Computed values

crystal  space group  system  functional  result  measured
LaYLu₄N₆  C2, monoclinic  -  DFT (PBEsol)  cell volume per atom 14.1 Å^3/atom  -
(100)-oriented UBN surface  Cmcm, orthorhombic  thickness t = 5.3 Å  DFT (PBEsol)  E_surf 2.83 J m⁻²  -
Cd₆Te₃S₂Se  Cm, monoclinic  -  DFT (PBEsol)  directionally averaged hole effective mass (harmonic mean) 0.170 m_e; excess enthalpy over a mechanical mixture of Cm Cd₆S₅Se and Cm Cd₆Te₅Se 17.36 meV atom⁻¹  -
ordered InAs₀.₅Sb₀.₅  P1, triclinic  V_{Sb}⁰ (site 1 of 2), 32-atom host supercell  hybrid DFT (HSE06)  theoretical largest gap near E_F 0.226 eV; theoretical HOMO-LUMO energy gap ΔE_HL 0.046 eV; cell spin magnetic moment 1 Bohr magnetons; largest local magnetic moment (spin contribution) 0.164 Bohr magnetons  InAs0.5Sb0.5 (alloy, zinc blende, F-43m): band gap = 0.11 eV (film, 5 K, magneto-infrared transmission)
Tl4NiPtBr8  I4/mmm  -  hybrid DFT (HSE06)  crystallographic density D_x 5.653 g/cm3; mean NN distance 2.701 Å; a 10.62 Å; c-axis length 8.919 Å; average bond length from Pt to its 4 closest atoms 2.440 Å; average bond length from Ni to its 4 closest atoms 2.345 Å  -
BaSrO4  Cmmm  -  DFT (PBEsol)  cell volume per atom 14.9 Å^3/atom  -
(110)-oriented NaCaCoH₆ surface  F4̄3m, cubic  thickness t = 9.8 Å  DFT (r2SCAN)  E_surf 0.65 J m⁻²  -
(110)-oriented TaPd surface  P4/nmm, tetragonal  thickness t = 11.6 Å  EAM (force field)  E_surf 1.70 J m⁻²  -
CaCuIn₂  Cmcm, orthorhombic  -  r²SCAN+SOC  DOS within ~0.4 eV of E_F 0.307 states/eV per atom  -
FrPbF₃  R3c, rhombohedral  Sn_{Pb}, 1 out of 6  DFT (PBEsol)  theoretical largest gap near E_F 2.855 eV; theoretical HOMO-LUMO energy gap ΔE_HL 2.855 eV  -
(100)-oriented Ti₂MoGe₂ surface  P4/mbm, tetragonal  thickness t = 13.2 Å  DFT (r2SCAN)  electron work function 4.30 eV  -
HfGeS  P4/nmm, tetragonal  Ga_{Ge}, 1 out of 8  DFT (r2SCAN)  substitution energy E_sub -0.32 eV  -